{"formula": "CrWMoO9", "sg": "P2/m", "xc": "PET-OMat-S (machine-learned potential)", "volume [Å³ per atom]": 14.9}
{"formula": "NiAl2", "sg": "P-3m1", "xc": "DFT-r2SCAN", "density of states within about 0.2 eV of the Fermi level [states/eV per atom]": 0.376}
{"formula": "PbSnSSe", "sg": "Pm, monoclinic", "xc": "B3PW91", "computed smallest direct gap [eV]": 1.801}
{"formula": "FeCl3", "sg": "Pm-3m, cubic", "case": "at 6 GPa", "xc": "DFT-PBE", "largest spin moment on one atom [μB]": 3.493, "measured": "FeCl3 (R-3) at ambient pressure: ordered moment 4.3 μB (for Fe, 4.2 K, neutron diffraction)"}